Calculated properties

AlCuSe$_2$ (P4$_2$/m) by HSE06 hybrid DFT -> lowest optical phonon at the zone centre (negative if imaginary) 55.31 cm⁻¹
SnAg$_3$KSe$_4$ (P$\bar{4}$3m) by GAM -> hole mass (harmonic mean over directions) 0.923 m_e, shear modulus (Hill average) 2.37 GPa, Young's modulus (Hill average) 6.78 GPa, elastic constant C11 21.15 GPa, elastic constant C12 13.01 GPa
InTlRbCsO$_4$ (P2/m) by r2SCAN50 -> theoretical band gap 5.34 eV
ordered Hf$_{0.25}$Zr$_{0.75}$S$_2$ (Pm) by rVV10 -> hole mass (harmonic mean over directions) 0.780 m_e, shear modulus (Hill average) 19.83 GPa, Young's modulus (Hill average) 50.78 GPa, highest zone-centre vibration of the computed cell 330.1 cm⁻¹, energy of mixing from HfS2 and ZrS2 in the R-3m structure 0.438 meV/atom, Poisson's ratio (Hill average) 0.280
Tl$_2$MgSiSe$_4$ (I$\bar{4}$2m) by r2SCAN meta-GGA -> formation energy -0.79 eV/atom
VFeSb (P63/mmc), -3% uniaxial strain along [1-100] by optB86b-vdW -> density of states within about 0.2 eV of the Fermi level 1.411 states/eV per atom
AlCuCl$_4$ (I$\bar{4}$) by DFT (PBEsol) -> volume 24.5 Å³/atom [lab value: AlCuCl4 (Pna21): volume 25.06 Å³/atom (293 K, diffraction)]
TeO$_3$ (Pnna) by r2SCAN+D3(BJ) (remark: doubtful: it includes the strain energy of another functional's geometry) -> formation energy -0.93 eV/atom [lab value: TeO3 (R-3c): formation enthalpy -352 kJ/mol]